DFT-PBEsol gives cubic Pb2ZrHfO6 (Fm-3m) a V/N of 14.0 Å³/atom.

DFT-PBEsol gives orthorhombic barium titanate (Amm2) (remark: without LO-TO splitting) a top zone-centre optical mode of 515 cm-1. Measurements on it find a highest zone-centre phonon of 532 cm⁻¹ (Raman scattering).

PBE+D3(BJ) gives MgZn3S2Se2 (P3m1) (at 4 GPa) a calculated minimum direct band gap of 1.992 eV.

DFT (LDA) gives Pb3ZrTi2O9 (Pmm2) (-0.75% uniaxial strain along [100]) a V/N of 12.9 Å³/atom.

r2SCAN+D4 predicts that CuAu-ordered InGaSb2 (P-4m2) has a V/N of 31.6 Å³/atom.

DFT-PBEsol predicts that Mg2CdZnO4 (P3m1) (+1% biaxial strain in the (11-20) plane) has a V/N of 13.0 Å³/atom.

DFT (LDA) predicts that rhombohedral Mg2SiGeO6 (R3) has a calculated band gap of 3.26 eV.

DFT-r2SCAN gives trigonal PbSbAsO6 (P312) (+2.4% biaxial strain in the (0001) plane, other dimensions held) a calculated minimum direct band gap of 2.496 eV.